r2SCAN run on CuHgBeAlTe4 (Pc, No. 7) finished: enthalpy of formation = -0.37 eV atom⁻¹
r2SCAN run on PdHf7Ge16O48 (P2, No. 3) finished: enthalpy of formation = -2.26 eV atom⁻¹
r2SCAN run on IrCu2Zn intermetallic (P4/nmm, No. 129) finished: enthalpy of formation = -0.06 eV atom⁻¹
r2SCAN run on potassium magnesium germanide (K2MgGe) (Cmcm, No. 63) finished: mass density = 2.09 g cm⁻³, E_hull (compound itself excluded from the hull) = 43 meV atom⁻¹, cohesive energy (E_coh) = 1.99 eV atom⁻¹
the study of a defect (r2SCAN, against HSE06's band edges) run on YBi2Cu3O3Se3 (Pmmn, No. 59), interstitial hydrogen atom (H_i) finished: formation energy of the defect with the Fermi level at mid-gap, under growth conditions that favour it = 1.92 eV
r2SCAN run on Li3Pd intermetallic (Fm-3m, No. 225) finished: rigidity modulus = 14 GPa, tensile modulus = 37 GPa
r2SCAN run on SrYSc2Si2S2 (Pmmn) finished: rigidity modulus = 56 GPa, tensile modulus = 138 GPa
r2SCAN+rVV10 run on TlBa22BiTh8S56 (Cm, No. 8) finished: net magnetization = 0.00 μB/atom
r2SCAN run on half-Heusler YPdSb (F-43m, No. 216) finished: atomic volume = 23.7 Å3/atom
r2SCAN run on lanthanum ruthenium zinc phosphide (LaRu2ZnP) (P4/nmm, No. 129), (101) surface finished: workfunction = 3.07 eV
r2SCAN+rVV10 run on Ti2S3 (P63/mmc) finished: interlayer slip barrier per unit area = 2.81 meV Å⁻², interlayer sliding barrier (at the harder gap if there are two) = 2.81 meV Å⁻²
HSE06 run on La3Al2B3O12 (Ia-3d, No. 230) finished: calculated band-gap energy = 3.63 eV
RPBE run on MnRhPdGa intermetallic (P2_1/m, No. 11), (001) surface, slab: large finished: RPBE-calculated oxygen adsorption energy ΔE_O* = 0.85 eV, CO adsorption energy using the revised PBE functional of Hammer, Hansen and Nørskov = -0.92 eV, relative adsorption energy E_ad(O) − E_ad(CO) at the RPBE level = 1.77 eV
r2SCAN run on BiCu16Zn7AlSi7Te32 (Cm, No. 8), (001) surface (remark: may be polar) finished: surface formation energy = 0.38 J/m²
r2SCAN run on Ca3Si2Se6 (C2/m) finished: bulk modulus B = 32 GPa
r2SCAN+U+rVV10 run on nickel vanadium molybdenum oxide (Ni2V4MoO15) (C2/m, No. 12) finished: rigidity modulus = 50 GPa, tensile modulus = 125 GPa
r2SCAN run on LiAgInAlO4 (P2_1/m, No. 11), (001) surface finished: ionisation energy = 3.20 eV
r2SCAN run on strontium aluminum thorium oxide (SrAl2ThO6) (Cmcm, No. 63), (112) surface finished: surface formation energy = 1.72 J/m²
HSE06 run on Cs12SiTe3F10 (Im-3m, No. 229) finished: calculated minimum direct band gap = 3.24 eV, bandgap calculated with spin–orbit coupling (SOC) = 3.02 eV, mass density = 4.42 g cm⁻³, E_hull (compound itself excluded from the hull) = 7 meV atom⁻¹
r2SCAN run on Sr2TiGeO6 (P4/mmm, No. 123) finished: enthalpy of formation = -2.95 eV atom⁻¹
r2SCAN+U run on Rb2Ba4Mn5TeO18 (R-3m, No. 166) finished: enthalpy of formation = -2.22 eV atom⁻¹
r2SCAN+rVV10 run on strontium cadmium antimonide (SrCd2Sb2) (P-3m1, No. 164), elements: metals finished: lowest E_f (antisite pair) = 2.27 eV
HSE06 run on MgTe (Pm-3n) finished: calculated minimum direct band gap = 3.00 eV, bandgap calculated with spin–orbit coupling (SOC) = 2.88 eV [measured: MgTe (F-43m): band gap = 3.6 eV]
r2SCAN+rVV10 run on TlBr2Cl (Pnna, No. 52) finished: atomic volume = 29.9 Å3/atom
r2SCAN run on La3O2(O2)3 (Cm, No. 8) (remark: the magnetic order is undecided) finished: net magnetization = 0.09 μB/atom
LAK run on Be11Al2Si11P24 (P1, No. 1) finished: atomic volume = 17.2 Å3/atom
r2SCAN+rVV10 run on AgW19Te6Se32 (R3, No. 146) finished: enthalpy of formation = -0.46 eV atom⁻¹
r2SCAN+U run on yttrium bismuth oxide (YBi3O6) (P2_1/c, No. 14) finished: net magnetization = 0.00 μB/atom
r2SCAN run on SrVSi2O6 (C2/c, No. 15) finished: net magnetization = 0.00 μB/atom
r2SCAN run on HfGeTe (P4/nmm, No. 129) finished: rigidity modulus = 58 GPa, tensile modulus = 145 GPa
r2SCAN run on Zn23Cr7HfGeN32 (Cm, No. 8), (010) surface, without spin polarization finished: surface formation energy = 1.85 J/m²
HSE06 run on Ge6Si65Sb4 (R3, No. 146) finished: atomic volume = 20.9 Å3/atom